marcasite-type osmium diantimonide, [100] axis strained uniaxially by -2%
functional: DFT (PBEsol)
mean electron effective mass: 0.76 m_e

CuAlTi2O6 [R3, rhombohedral], -2.25% (0001) biaxial strain
functional: DFT (PBEsol)
remark: doubtful
mean electron effective mass: 2.78 m_e

ordered Ga0.25In0.75N [P-43m, cubic]
functional: PBEsol+D3(BJ)
volume: 14.2 Å³/atom

YbNi2SiGe [I4mm]
functional: DFT (PBEsol)
computed band gap: 0.00 eV

Ag3AsSe3 [R3c, rhombohedral], under 4.5 GPa pressure
functional: HSE06@PBE
computed band gap: 0.97 eV

t-zirconium oxide, [110] axis strained uniaxially by +2%
functional: PET-OMat-S (machine-learned potential)
energy relative to the unstrained cell: 5.397 meV/atom
uniaxial stress, positive in tension: 7.482 GPa

ordered HgS0.25Se0.25Te0.5 [P3m1, trigonal]
functional: MACE-MPA-0 (machine-learned potential)
bulk modulus: 38 GPa

Ba2ZnBi2 [Ibam, orthorhombic]
functional: DFT (PBE)
lattice constant a: 7.380 Å
lattice constant b: 14.52 Å
lattice constant c: 7.195 Å
density: 6.530 g/cm³
mean distance to the nearest neighbour: 3.101 Å
shortest distance from Zn to its first shell of neighbours: 2.893 Å
experiment: a = 7.28, b = 14.325, c = 7.089 Å (200 K, diffraction, on the paper's own axes)

Mg2ZnO3 [I4/mmm, tetragonal], ε = +1.6% along [100], all other strain components zero
functional: DFT (LDA)
energy relative to the unstrained cell: 2.427 meV/atom
uniaxial stress, positive in tension: 5.208 GPa

YLuTa2O8 [C2]
functional: MACE-MPA-0 (machine-learned potential)
bulk modulus: 158 GPa

MgTi2O4 [Fd-3m, cubic]
functional: LDA (VWN)
density of states within about 0.4 eV of the Fermi level: 0.566 states/eV per atom
largest spin moment on one atom: 0.000 μB

ZrWO5 [I4mm]
functional: DFT (PBE)
volume: 19.9 Å³/atom

ordered AlTe0.25Se0.375S0.375 [Cm, monoclinic]
functional: PBEsol+D3(BJ)
mean electron effective mass: 0.45 m_e

tungsten telluride, two-dimensional crystal
functional: DFT (LDA)
electron affinity: 3.72 eV

Zr2CTl [P63/mmc], on the lattice of Zr2CSn
functional: SevenNet-0 (machine-learned potential)
shear modulus (Hill average): 44.44 GPa
Young's modulus (Hill average): 119.3 GPa
elastic constant C11: 182.5 GPa
elastic constant C12: 88.02 GPa
elastic constant C13: 104.8 GPa
elastic constant C33: 176.3 GPa

niobia [Pbam, orthorhombic], +1.5% (010) biaxial strain
functional: HSE06@PBE
computed smallest direct gap: 4.332 eV
experiment: unstrained Nb2O5 (orthorhombic, Pbam): band gap 3.5 eV

BAlAsBi [R3m, rhombohedral]
functional: PBE+D3(BJ)
mean electron effective mass: 0.04 m_e

Cr4AlSnC2 [P-6m2, hexagonal], +2.4% biaxial strain parallel to (0001), zero out-of-plane strain
functional: DFT (PBEsol)
mean distance to the nearest neighbour: 2.180 Å
shortest distance from C to its first shell of neighbours: 1.980 Å
longest distance from C to its first shell of neighbours: 1.989 Å

RuRhAl2 [P4/mmm]
functional: DFT (PBEsol)
formation energy: -0.90 eV/atom

ordered Mg0.5Cd0.5SnO3 [R3, rhombohedral]
functional: MACE-MPA-0 (machine-learned potential)
elastic constant C44: 42.42 GPa
Poisson's ratio (Hill average): 0.316
longitudinal speed of sound in a polycrystal: 5.795 km/s
transverse speed of sound in a polycrystal: 3.009 km/s
elastic Debye temperature: 431.9 K

LiZrTa [P63/mmc, hexagonal]
functional: PET-OMat-S (machine-learned potential)
remark: without LO-TO splitting
highest zone-center phonon frequency: 423 cm-1

ordered Pd2Ge0.75Si0.25 [Pmm2, orthorhombic], under 8 GPa pressure
functional: DFT (r2SCAN)
density of states within about 0.4 eV of the Fermi level: 0.404 states/eV per atom

ScN [P63mc], on the lattice of GaN
functional: DFT (PBEsol)
remark: doubtful; without LO-TO splitting
highest zone-center phonon frequency: 725 cm-1
experiment: ScN (Fm-3m): highest zone-centre phonon 340.7 cm⁻¹ (film, spectroscopic ellipsometry)

TaW7 [P2/m, monoclinic], [001] axis strained uniaxially by -2.25%
functional: DFT (PBEsol)
density of states within about 0.2 eV of the Fermi level: 0.399 states/eV per atom
energy relative to the unstrained cell: 11.11 meV/atom
uniaxial stress, positive in tension: -9.263 GPa

Mg2TlGa [F-43m, cubic]
functional: PBEsol+D3(BJ)-ATM
volume: 21.2 Å³/atom

AuIn4 [Ccce, orthorhombic], -1% (010) biaxial strain
functional: DFT (PBEsol)
volume: 23.8 Å³/atom

MoSeTe [P63mc, hexagonal], -0.5% (0001) biaxial strain
functional: GW (G0W0@PBE)
computed band gap: 0.91 eV

Cd5Hg3S7Se [R3m], +4.5% uniaxial strain along [0001]
functional: DFT (LDA)
volume: 25.1 Å³/atom

ordered Ba1.5Sr0.5ZrO4 [Amm2, orthorhombic], ε = +3% along [001], all other strain components zero
functional: DFT (PBE)
remark: doubtful
hole mass (harmonic mean over directions): 1.463 m_e

MnNi4Co5 [P3m1], -3% uniaxial strain along [1-100]
functional: DFT (PBEsol)
net magnetic moment: 0.91 μB/atom

Re2RuPtSi2 [Pmn21, orthorhombic], +1.6% biaxial strain parallel to (010), zero out-of-plane strain
functional: DFT (PBEsol)
mean distance to the nearest neighbour: 2.384 Å
shortest distance from Re to its first shell of neighbours: 2.437 Å
longest distance from Re to its first shell of neighbours: 2.606 Å

HfTiO4 [Pmmm], +0.75% uniaxial strain along [010]
functional: DFT (r2SCAN)
lattice constant a: 3.090 Å
lattice constant b: 6.699 Å
lattice constant c: 6.689 Å
density: 6.963 g/cm³
mean distance to the nearest neighbour: 2.004 Å
shortest distance from O to its first shell of neighbours: 1.979 Å
experiment: unstrained HfTiO4 (Pbcn): density 7.21 g/cm³